crystal & space group & theory & formation energy [eV per atom] & observed \\
\hline
marcasite-type ruthenium diantimonide & - & r2SCAN meta-GGA & -0.3 & formation enthalpy -50.4 kJ/mol (give or take 0.016, by direct synthesis calorimetry) \\
Mo$_6$Co$_7$ & R$\bar{3}$m & r2SCAN meta-GGA & 0.1 & - \\
Ba$_8$O$_7$ & Fm$\bar{3}$m & optB86b-vdW & -2.5 & - \\
ordered Mg$_{0.5}$Cd$_{0.5}$Se & Pna2$_1$ & r²SCAN+rVV10 & -1.1 & - \\
ScPdSn & P$\bar{6}$2m & r2SCAN meta-GGA & -0.9 & - \\
Fe7Ti3O15 & Cc & r²SCAN+U & -2.2 & - \\
Ba$_2$Ta$_2$O$_7$ & Cmcm & r²SCAN+rVV10 & -3.3 & - \\
Ag$_2$HgSnTeSe$_3$ & Cm & optB86b-vdW & -0.1 & - \\
Ta$_8$Os & R$\bar{3}$ & r²SCAN+rVV10 & -0.2 & - \\
GdPt$_2$Ga$_2$ & P4/nmm & r2SCAN meta-GGA & -1.0 & - \\
ZrTi2N & Cmmm & r2SCAN meta-GGA & -1.1 & - \\
LaRhBi$_2$ & P4/nmm & r²SCAN+rVV10 & -0.7 & - \\
BaGa$_2$SiS$_6$ & P1 & HSE06 hybrid DFT & -1.2 & - \\
MgPt$_2$Zn$_4$ & P4$_2$/mnm & r2SCAN meta-GGA & -0.5 & - \\
CaPr2 & I4/mmm & r2SCAN meta-GGA & 0.0 & - \\
SrSm2Al2O7 & I4/mmm & r2SCAN meta-GGA & -3.5 & - \\